Computed values

RhZn (Pm-3m)
functional: PBEsol
density of states within about 0.4 eV of the Fermi level: 0.925 states/eV per atom
shear modulus (Hill average): 83.27 GPa
Young's modulus (Hill average): 219.4 GPa
elastic constant C11: 264.3 GPa
elastic constant C12: 168.2 GPa
elastic constant C44: 120.3 GPa

Ni₂ScSi₂ (#69)
functional: LDA
density of states within about 0.4 eV of the Fermi level: 0.640 states/eV per atom

NTi
functional: PBE
density of states within about 0.4 eV of the Fermi level: 0.423 states/eV per atom

CsCl-type AlOs
functional: LDA
density of states within about 0.4 eV of the Fermi level: 0.650 states/eV per atom

beta-LiAl (Fd-3m)
functional: BLYP
density of states within about 0.4 eV of the Fermi level: 0.172 states/eV per atom

Ta (#229)
functional: PBEsol
density of states within about 0.4 eV of the Fermi level: 1.261 states/eV per atom
shear modulus (Hill average): 65.78 GPa
Young's modulus (Hill average): 178.6 GPa
elastic constant C11: 284.2 GPa
elastic constant C12: 170.2 GPa
elastic constant C44: 72.39 GPa
experiment: shear modulus = 68.9 GPa (fiber), Young's modulus = 186 GPa (bulk), C11 = 267 GPa (single crystal, 300 K), C12 = 157 GPa (bcc, single crystal, 300 K, adiabatic), C44 = 82 GPa (single crystal, 300 K)

B2 AlNi
functional: PBEsol
density of states within about 0.4 eV of the Fermi level: 0.423 states/eV per atom
shear modulus (Hill average): 77.02 GPa
Young's modulus (Hill average): 201.2 GPa
elastic constant C11: 224.6 GPa
elastic constant C12: 147.2 GPa
elastic constant C44: 121.8 GPa
experiment: shear modulus = 71.5 GPa (polycrystal, 295 K), Young's modulus = 193 GPa (polycrystal, 295 K), C11 = 212 GPa (B2, single crystal, 298 K), C12 = 135.4 GPa (single crystal), C44 = 116.8 GPa (single crystal)

Y2TlAg (Fm-3m)
functional: PBEsol
density of states within about 0.4 eV of the Fermi level: 0.835 states/eV per atom
shear modulus (Hill average): 29.08 GPa
Young's modulus (Hill average): 76.65 GPa
highest zone-centre vibration of the computed cell: 143.2 cm⁻¹
energy of mixing from YTl and YAg in the Pm-3m structure: -13.96 meV/atom
Poisson's ratio (Hill average): 0.318